Within PBE0@PBE, KCl (ε_biax = -3.6% in the (001) plane, all other strains zero) is found to have a computed smallest direct gap of 7.345 eV. Experiment gives unstrained KCl (Fm-3m) an optical gap of 7.8 eV (lowest absorption peak).
Within PW91, a 2D sheet of InSbTe3 (under an in-plane biaxial strain of +0.75%) is found to have a computed smallest direct gap of 1.036 eV.